Q: What does LDA give for TiRu$_{2}$Si (titanium ruthenium silicide) (Fm$\bar{3}$m) (uniaxially strained by -0.5% along [110])?
A: The density of states within about 0.2 eV of the Fermi level is 0.037 states/eV per atom.

Q: What does GGA-PBEsol give for body-centered cubic Li?
A: The density of states within about 0.2 eV of the Fermi level is 0.484 states/eV per atom, the mean Fermi velocity is 8.314 10⁵ m/s, the shear modulus (Hill average) is 4.17 GPa, the Young's modulus (Hill average) is 11.34 GPa, the elastic constant C11 is 14.40 GPa and the elastic constant C12 is 12.97 GPa.
Measurements on it find a shear modulus of 4.2 GPa (β (bcc, A2)), a Young's modulus of 11.7 GPa (bcc), a C11 of 13.5 GPa (cubic, single crystal, 298 K, adiabatic) and a C12 of 11.4 GPa (single crystal, 298 K, adiabatic).

Q: What does r²SCAN give for InGaBi2 (I-42d)?
A: The density of states within about 0.2 eV of the Fermi level is 0.047 states/eV per atom.

Q: What does GGA-PBEsol give for the Hf-Ti-Zr-In compound HfTiZr$_{4}$In$_{4}$ (P4/m)?
A: The density of states within about 0.2 eV of the Fermi level is 1.167 states/eV per atom, the spin polarisation near the Fermi level is -1.39 %, the shear modulus (Hill average) is 58.72 GPa, the Young's modulus (Hill average) is 149.0 GPa, the elastic constant C11 is 173.7 GPa and the elastic constant C12 is 71.07 GPa.

Task: estimate the LDA result for the Ca-Mg-Ag-Au compound CaMgAg$_{2}$Au$_{3}$ (C2) (remark: doubtful).
Answer: density of states within about 0.2 eV of the Fermi level 0.348 states/eV per atom

Task: estimate the rMS-RPBEl result for the La-Pt-Zn compound LaPt$_{2}$Zn$_{3}$ (P6/mmm) (remark: doubtful).
Answer: density of states within about 0.2 eV of the Fermi level 0.411 states/eV per atom

Task: estimate the HSE result for HfRhIn5 (P4/mmm).
Answer: density of states within about 0.2 eV of the Fermi level 0.337 states/eV per atom, shear modulus (Hill average) 37.32 GPa, Young's modulus (Hill average) 98.91 GPa, elastic constant C11 159.9 GPa, elastic constant C12 50.33 GPa and elastic constant C13 68.90 GPa

Q: What does r2SCAN-L give for rock-salt InP (Fm$\bar{3}$m) (biaxially strained by -1.5% in the (001) plane, cell otherwise fixed)?
A: The density of states within about 0.2 eV of the Fermi level is 0.520 states/eV per atom, the mean Fermi velocity is 6.595 10⁵ m/s, the energy relative to the unstrained cell is 5.937 meV/atom and the mean in-plane stress, positive in tension is -3.196 GPa.

Task: estimate the vdW-DF-C09 result for CoCr$_{2}$Se$_{4}$ (cobalt chromium selenide) (C2/m) ((001)-plane biaxial strain: -1.5%).
Answer: density of states within about 0.2 eV of the Fermi level 0.665 states/eV per atom, spin polarisation near the Fermi level 0.56 % and largest spin moment on one atom 2.942 μB

Task: estimate the GGA-PBEsol result for Y4IrTe3 (Cmmm).
Answer: density of states within about 0.2 eV of the Fermi level 0.664 states/eV per atom

Task: estimate the r²SCAN result for the Pt-Co-Cu compound Pt$_{2}$Co$_{5}$Cu (Cmmm).
Answer: density of states within about 0.2 eV of the Fermi level 0.846 states/eV per atom, spin polarisation near the Fermi level -68.87 %, largest spin moment on one atom 2.065 μB and orbital moment of the most magnetic element 0.081 μB

Q: What does MS-B86bl give for La$_{2}$Ni$_{3}$MnSi$_{4}$ (lanthanum nickel manganese silicide) (P$\bar{4}$m2) (lattice fixed to that of La$_{2}$Ni$_{3}$MnGe$_{4}$)?
A: The density of states within about 0.2 eV of the Fermi level is 0.570 states/eV per atom and the largest spin moment on one atom is 3.598 μB.

Task: estimate the TPSS result for Zr3Pd2NiAl3 (P-62m) (+1% uniaxial strain along [11-20], other dimensions held).
Answer: density of states within about 0.2 eV of the Fermi level 0.491 states/eV per atom

Q: What does HISS give for MnB$_{4}$ (manganese boride) (Immm)?
A: The density of states within about 0.2 eV of the Fermi level is 0.048 states/eV per atom, the spin polarisation near the Fermi level is -13.44 % and the largest spin moment on one atom is 0.826 μB.

Task: estimate the WC result for the Ba-Ag-Al compound BaAgAl$_{6}$ (P4/mmm) (lattice fixed to that of BaAgZn$_{6}$).
Answer: density of states within about 0.2 eV of the Fermi level 0.255 states/eV per atom

Q: What does r²SCAN give for the W-Cu compound WCu (Pmma)?
A: The density of states within about 0.2 eV of the Fermi level is 0.568 states/eV per atom and the mean Fermi velocity is 4.849 10⁵ m/s.

Task: estimate the LDA result for AsTe (Fm$\bar{3}$m) (+2.4% shear, axes [001] and [110]).
Answer: density of states within about 0.2 eV of the Fermi level 0.495 states/eV per atom and mean Fermi velocity 15.72 10⁵ m/s

Q: What does r²SCAN give for Mg$_{4}$CuPdGe$_{2}$ (magnesium copper palladium germanide) (P$\bar{6}$m2) (uniaxially strained by +1% along [1$\bar{1}$00])?
A: The density of states within about 0.2 eV of the Fermi level is 0.323 states/eV per atom, the energy relative to the unstrained cell is 0.280 meV/atom and the uniaxial stress, positive in tension is 0.619 GPa.

Task: estimate the AM05 result for AgAl$_{2}$Te$_{4}$ (silver aluminum telluride) (P$\bar{4}$2m).
Answer: density of states within about 0.2 eV of the Fermi level 0.463 states/eV per atom

Q: What does GGA-PBEsol give for Sr$_{2}$LuRuO$_{6}$ (strontium lutetium ruthenium oxide) (P4/mmm) (remark: not the ground state)?
A: The density of states within about 0.2 eV of the Fermi level is 0.388 states/eV per atom and the largest spin moment on one atom is 1.626 μB.
Experimentally, Sr2LuRuO6 (P21/c) has an ordered moment of 2.1 μB (for Ru, by neutron diffraction).

Task: estimate the GGA-PBEsol result for NiRhPdGa (F-43m).
Answer: density of states within about 0.2 eV of the Fermi level 1.146 states/eV per atom, mean Fermi velocity 1.722 10⁵ m/s, spin polarisation near the Fermi level -61.25 %, shear modulus (Hill average) 56.38 GPa, Young's modulus (Hill average) 155.3 GPa and elastic constant C11 233.6 GPa

Q: What does GGA-PBEsol give for CCr$_{2}$Ga MAX phase ((0001)-plane biaxial strain: -3%)?
A: The density of states within about 0.2 eV of the Fermi level is 0.721 states/eV per atom, the energy relative to the unstrained cell is 22.14 meV/atom and the mean in-plane stress, positive in tension is -11.76 GPa.

Q: What does HISS give for the Y-Zn-Cu compound Y$_{2}$Zn$_{2}$Cu (C2/m) (lattice fixed to that of La$_{2}$Zn$_{2}$Cu)?
A: The density of states within about 0.2 eV of the Fermi level is 0.537 states/eV per atom.

Task: estimate the r²SCAN result for AlGa$_{2}$InN$_{2}$P$_{2}$ (P2) (+2% strain along the [010] axis, no transverse cell relaxation).
Answer: density of states within about 0.2 eV of the Fermi level 0.058 states/eV per atom, energy relative to the unstrained cell 3.200 meV/atom and uniaxial stress, positive in tension 3.155 GPa